DFT results

[PBE] monoclinic MoRe2Zr in P2/m, No. 10, at 10 GPa: density of states N(E) averaged over approximately EF ± 0.2 eV = 0.631 states/eV per atom, mean magnitude of the group velocity on the Fermi surface = 5.734 10⁵ m/s
[GFN1-xTB (tight binding)] CuAu-ordered Ga2PAs in P-4m2, No. 115: G_Hill = 33.58 GPa, Young's modulus (Voigt–Reuss–Hill average) = 85.48 GPa, elastic stiffness constant C11 = 114.1 GPa, elastic stiffness constant C12 = 28.99 GPa, elastic stiffness constant C13 = 45.97 GPa, elastic stiffness constant C33 = 94.66 GPa
[AM05] rock-salt LaO: density of states N(E) averaged over approximately EF ± 0.2 eV = 0.489 states/eV per atom, mean magnitude of the group velocity on the Fermi surface = 7.161 10⁵ m/s, G_Hill = 69.70 GPa, Young's modulus (Voigt–Reuss–Hill average) = 178.8 GPa, elastic stiffness constant C11 = 274.2 GPa, elastic stiffness constant C12 = 68.49 GPa
[PBEsol] rhombohedral InAuZnO4 in R3m, No. 160, at the lattice parameters of ZnAuGaO4: density of states N(E) averaged over approximately EF ± 0.2 eV = 0.231 states/eV per atom
[PBE+D3] In2GaAlP2As2 in Pm, +3.6% biaxial strain in the (010) plane: calculated E_gap = 0.00 eV
[PET-OMat-S (machine-learned potential)] cubic AuFe3 in Pm-3m, No. 221: compression modulus = 128 GPa
[PBEsol] tetragonal Sn4PbS5 in I4/mmm, No. 139: compression modulus = 61 GPa
[PBEsol] hexagonal SiPb in P63/mmc, No. 194: elastic stiffness constant C33 = 95.16 GPa, elastic stiffness constant C44 = 34.01 GPa, Poisson's ratio νH in the Hill approximation = 0.353, vL (polycrystal) = 3.192 km s⁻¹, vt (polycrystal) = 1.523 km s⁻¹, θD^el = 176.1 K
[PBEsol] rhombohedral WSiC2 in R3m, No. 160: unit-cell parameter a = 3.089 angstrom, cell length c = 16.75 angstrom, D_calc = 8.489 g/cm³, average distance from each atom to its closest neighbor = 1.927 angstrom, distance from tungsten to the closest atom in its first coordination shell = 2.023 angstrom, maximum distance from W to its first-shell neighbors = 2.127 angstrom
[PW91] cubic AlFeCo2 in Fm-3m, No. 225, at the lattice parameters of Co2FeSi: magnetic moment per atom = 1.24 μ_B/atom [experiment: unstrained AlFeCo2 (Fm-3m): saturation moment per atom = 1.175 μB (polycrystal, 10 K, M-H loop)]
[LDA] orthorhombic NiPtGeSi in Pmn21, No. 31, -1.5% axial strain in the [010] direction: density of states N(E) averaged over approximately EF ± 0.2 eV = 0.264 states/eV per atom, strain energy = 1.429 meV/atom, tension-positive uniaxial stress = -1.776 GPa
[r²SCAN+D3(BJ)] orthorhombic AlGaPSb in Pmm2, No. 25: atomic volume = 24.2 Å^3/atom